Compound & Symmetry & Theory & Volume [Å³/atom] & measured \\
\hline
As3 Cu1 Hf2 & P-4m2, tetragonal & WC & 17.7 & - \\
O1 Zr3 & R-3c, rhombohedral & SG4 & 17.5 & volume 17.83 Å³/atom (diffraction) \\
C1 Ga1 W2 & P63/mmc, hexagonal & hybrid DFT (HSE06) & 13.2 & - \\
NbWTe4 & Cm & rVV10 & 27.2 & - \\